Computed values

DFT (r2SCAN) gives diamond-cubic Ge (Fd-3m) an isotropic transverse contraction ratio of 0.196, a single-crystal elastic constant C11 of 127 GPa, a single-crystal elastic constant C12 of 45.3 GPa, a single-crystal elastic constant C13 of 45.3 GPa, a single-crystal elastic constant C33 of 127 GPa and a single-crystal elastic constant C44 of 67.6 GPa. In experiments on it, the Poisson's ratio is 0.278 (close to -s12/s11, cube-axis value), the C11 is 128.53 GPa (single crystal, 293 K, high purity), the C12 is 48.3 GPa (diamond, 300 K) and the C44 is 67.1 GPa (at room temperature, by ultrasonic waves, on a single crystal).
DFT (r2SCAN) gives rock salt LaN (Fm-3m) an E_f of -1.49 eV per atom. Measurements on it find a formation enthalpy of -1.56 eV/atom (NaCl type).
LAK predicts that α-Li2IrO3 (C2/m) has an average volume per atom of 9.3 Å³/atom.
PBE0 predicts that γ-Ni2SiO4 has a Ni spin moment of 1.72 μB. Measurements on Ni2SiO4 (Pnma) find an ordered moment of 2.03 μB (for Ni, 2 K, neutron powder diffraction).
DD-RSH-CAM with spin-orbit coupling gives BaV2O6·H2O (P212121) (on the r2SCAN structure) a theoretical band gap of 6.82 eV.
DFT (r2SCAN) gives CrB-type ScSi (Cmcm) an a of 3.993 angstrom, a b lattice parameter of 9.890 angstrom and a c of 3.662 angstrom. As measured, it has a = 3.988, b = 9.882, c = 3.659 Å (powder, experimental cell quoted from ICSD 42946, on the paper's own axes).
BLYP predicts that full-Heusler Co2MnSn has a Co spin moment of 0.99 μB and a Mn spin moment of 3.20 μB. In the lab, it shows an ordered moment of 0.75 μB (L2_1, for Co) and an ordered moment of 3.6 μB (L2_1, for Mn).
revPBE gives delta-TaN (Fm-3m) an E_f of -0.67 eV per atom. In the lab, TaN (phase not stated) shows a formation enthalpy of -58.2 kcal/mol (298 K).
optB86b-vdW gives MgS (F-43m) an average volume per atom of 22.8 Å³/atom. In experiments on MgS (Fm-3m), the volume is 17.61 Å³/atom (diffraction).
r2SCAN+D3 gives Ta4AlC3 MAX phase a G (polycrystalline average) of 164 GPa, an E_iso of 404 GPa, an isotropic transverse contraction ratio of 0.236, a single-crystal elastic constant C11 of 471 GPa, a single-crystal elastic constant C12 of 163 GPa and a single-crystal elastic constant C13 of 157 GPa. Measurements on Ta4AlC3 (P63/mmc) find a shear modulus of 132 GPa (β, 413 MAX phase), a Young's modulus of 324 GPa and a Poisson's ratio of 0.23 (β).
PBE+D3 gives jadarite (NaLiHSiB3O8) a G (polycrystalline average) of 36.3 GPa, an E_iso of 91.2 GPa, an isotropic transverse contraction ratio of 0.256, a single-crystal elastic constant C11 of 127 GPa, a single-crystal elastic constant C12 of 35.8 GPa and a single-crystal elastic constant C13 of 16.4 GPa.
BEEF-vdW, with its ensemble's spread gives Lu5In3 (P6_3/mcm) an E_f of -0.29 eV per atom.
r2SCAN0 gives Ru2Ge3 (P-4c2) a theoretical direct band gap of 1.49 eV. In the lab, it shows a band gap of 0.34 eV (tetragonal high-temperature phase, high-temperature phase, gap derived from resistivity, resistivity vs temperature).
r2SCANh gives BaSO4 (Pnma) a static k value of 10.7. In the lab, BaSO4 (Pnma) shows a static permittivity of 12.6 (barite, single crystal, principal axis 2).
DFT (r2SCAN) predicts that tetragonal GdC2 has a cohesive energy per atom of 6.72 eV per atom.
vdW-DF-cx gives TbMnO3 (Pnma) (remark: 4f moments left out) a Mn spin moment of 2.99 μB. Measurements on TbMnO3 (Pnma) find an ordered moment of 3.95 μB (for Mn, the largest moment in an elliptical cycloid, at 12 K, by neutron diffraction, on a powder).
HSEsol predicts that AgBiP2S6 (P-1) has a theoretical direct band gap of 2.11 eV. When it is measured, the band gap is 1.7 eV (powder, 295 K, diffuse reflectance).
revTPSS predicts that cementite (Fe3C) (Pnma) has a Fe spin moment of 1.94 μB.
vdW-DF2 predicts that fluorite-type PrH2 has an E_f of -0.67 eV per atom. Experimentally, it has a formation enthalpy of -207.9 kJ/mol, or -0.7184 eV/atom.
RPBE predicts that pyrite-type NiSe2 has an average volume per atom of 18.2 Å³/atom. Experimentally, it has a volume of 17.67 Å³/atom (diffraction).
hybrid DFT (HSE06) predicts that CaZn2P2 (P-3m1) has a theoretical band gap of 1.55 eV.
LAK predicts that NdB6 (Pm-3m) has a G (polycrystalline average) of 117 GPa, an E_iso of 289 GPa, an isotropic transverse contraction ratio of 0.232, a single-crystal elastic constant C11 of 482 GPa, a single-crystal elastic constant C12 of 28.9 GPa and a single-crystal elastic constant C13 of 28.9 GPa. Measurements on it find a C11 of 469 GPa (single crystal, 200 K, ultrasonic) and a C12 of 73 GPa (single crystal, 200 K, ultrasonic).
PBE+D3 gives scheelite-type BaWO4 (I41/a) an average volume per atom of 16.9 Å³/atom.
r2SCAN+rVV10 gives MnB4 (P21/c) a single-crystal elastic constant C33 of 541 GPa, a single-crystal elastic constant C44 of 257 GPa and a single-crystal elastic constant C66 of 246 GPa.
revPBE+D3 predicts that rock salt NbN has a single-crystal elastic constant C33 of 771 GPa, a single-crystal elastic constant C44 of 75.1 GPa and a single-crystal elastic constant C66 of 75.1 GPa. In the lab, NbN (Fm-3m) shows a C44 of 117 GPa (295 K, neutron scattering).
SCAN gives lacunar spinel GaV4Se8 (F-43m) an a of 10.177 angstrom. Experimentally, GaV4Se8 (F-43m) has a = 10.141 Å (cubic lacunar spinel, powder, 300 K, x-ray diffraction).
MS2 predicts that wolframite InNbO4 has an average volume per atom of 12.1 Å³/atom. When it is measured, the volume is 11.96 Å³/atom (diffraction).
AM05 gives β-Ti3Au (Pm-3n) an average volume per atom of 16.0 Å³/atom. As measured, it has a volume of 16.54 Å³/atom (diffraction).
revTPSS predicts that chalcopyrite CuInSe2 has a longitudinal velocity of sound of 3.88 km/s, a transverse sound velocity of 1.89 km/s and a θD of 215 K. In the lab, it shows a longitudinal speed of sound of 4.143 km/s (polycrystal, 295 K, ultrasonic pulse-echo), a transverse speed of sound of 1.982 km/s (polycrystal, 295 K, ultrasonic pulse-echo) and a Debye temperature of 222 K.
SCAN gives chalcopyrite CdSnAs2 (I-42d) an a of 6.127 angstrom and a c of 12.026 angstrom. Experiment gives it a = 6.092 Å (chalcopyrite, X-ray diffraction).
DFT (r2SCAN) gives Na3Li(SO4)2·6H2O (R3c) an E_f of -1.46 eV per atom.
BEEF-vdW gives Ni3V2O8 (Cmce) a B0 of 121 GPa. In the lab, it shows a bulk modulus of 139 GPa (kagome staircase, orthorhombic, 298 K, third-order Birch-Murnaghan fit, hydrostatic data up to 7.6 GPa, synchrotron powder XRD).